DFT results

Calculations on Ta8Sn(210) (I4/mmm) with DFT (PBEsol) yield a vacuum work function of 4.14 eV.
With DFT (r2SCAN), we obtain for Sc3ZrN4(201) (Cmmm) a vacuum work function of 2.26 eV.
With DFT (r2SCAN), we obtain for NbNiAs(210) (Pnma) (spin-unpolarized) a vacuum work function of 4.41 eV.
Calculations on TiAl2(131) (Cmmm) with DFT (r2SCAN) yield a vacuum work function of 4.47 eV.
Calculations on the (211) surface of CoPd3 (Pm-3m) with DFT (r2SCAN) yield a vacuum work function of 4.73 eV.
Calculations on Ti6HgBi(211) (Pm-3) with DFT (r2SCAN) yield a vacuum work function of 3.69 eV.
With r2SCAN+rVV10, we obtain for CaTi3N4(110) (Pm-3m) a vacuum work function of 2.53 eV.
Calculations on the (100) surface of Sc2Ti3Ge4 (P21/c) with DFT (r2SCAN) yield a vacuum work function of 4.80 eV.
Calculations on Nb4GaC2(023) (Cmcm) with DFT (r2SCAN) yield a vacuum work function of 3.73 eV.
With DFT (r2SCAN), we obtain for TiCoGe(10-11) (P-62m) a vacuum work function of 3.87 eV.
Calculations on ScPd7Si2(100) (I4/mmm) with DFT (r2SCAN) yield a vacuum work function of 4.54 eV.
Calculations on the (10-10) surface of Hf5Sn3 (P63/mcm) with DFT (r2SCAN) yield a vacuum work function of 4.36 eV.
With DFT (r2SCAN), we obtain for the (112) surface of D022-TiGa3 (I4/mmm) a vacuum work function of 4.14 eV.
Calculations on Li4Ag4In(01-13) (P-3m1) with DFT (r2SCAN) yield a vacuum work function of 3.62 eV.
Calculations on La2Pd4Ga3(130) (Cmce) with DFT (r2SCAN) yield a vacuum work function of 3.40 eV.
With DFT (r2SCAN), we obtain for Sc2NiAg(103) (P4/mmm) (spin-unpolarized) a vacuum work function of 3.39 eV.
With DFT (LDA), we obtain for SrCaSi3(010) (Cmcm) a vacuum work function of 2.36 eV.
With RPBE, we obtain for HfPd4Au4(100) (I4/mmm) a vacuum work function of 4.49 eV.
With DFT (r2SCAN), we obtain for Mo2Ni6P3(101) (Pmmn) (spin-unpolarized) a vacuum work function of 4.58 eV.
Calculations on Co14Pt(001) (P42/mnm) with DFT (r2SCAN) yield a vacuum work function of 4.57 eV.
With DFT (r2SCAN), we obtain for the (131) surface of TiFe5 (Cmmm) a vacuum work function of 4.74 eV.
With DFT (r2SCAN), we obtain for Sc5O2(510) (C2/c) a vacuum work function of 3.37 eV.
With DFT (r2SCAN), we obtain for the (111) surface of MoNiP (Pnma) (no spin) a vacuum work function of 4.42 eV.
Calculations on SnSe2(211) (I4/mcm) with r2SCAN+rVV10 yield a vacuum work function of 5.17 eV. In experiments on SnSe2 (1T (CdI2-type), P-3m1), the work function is 5.35 eV (film, (001) face, UPS).
Calculations on MgTa3Os4(116) (I4/mmm) with DFT (r2SCAN) yield a vacuum work function of 4.31 eV.
Calculations on the (170) surface of HfTaB3 (Cmcm) with DFT (r2SCAN) yield a vacuum work function of 4.47 eV.
Calculations on the (101) surface of Ta2Si (I4/mcm) with DFT (r2SCAN) yield a vacuum work function of 3.98 eV.
With DFT (r2SCAN), we obtain for Sm2RhGe3(111) (Fmmm) a vacuum work function of 3.60 eV.
Calculations on BiCo2O6(2-1-12) (P-31m) with r2SCAN+rVV10 yield a vacuum work function of 6.60 eV.
With DFT (r2SCAN), we obtain for Fe4Pt5(100) (I4/mmm) a vacuum work function of 4.63 eV.
With DFT (r2SCAN), we obtain for CrB-type TaB(111) a vacuum work function of 4.33 eV. Experiment gives TaB (Cmcm) a work function of 2.89 eV.
With DFT (r2SCAN), we obtain for PtPb2(100) (I4/mcm) a vacuum work function of 3.67 eV.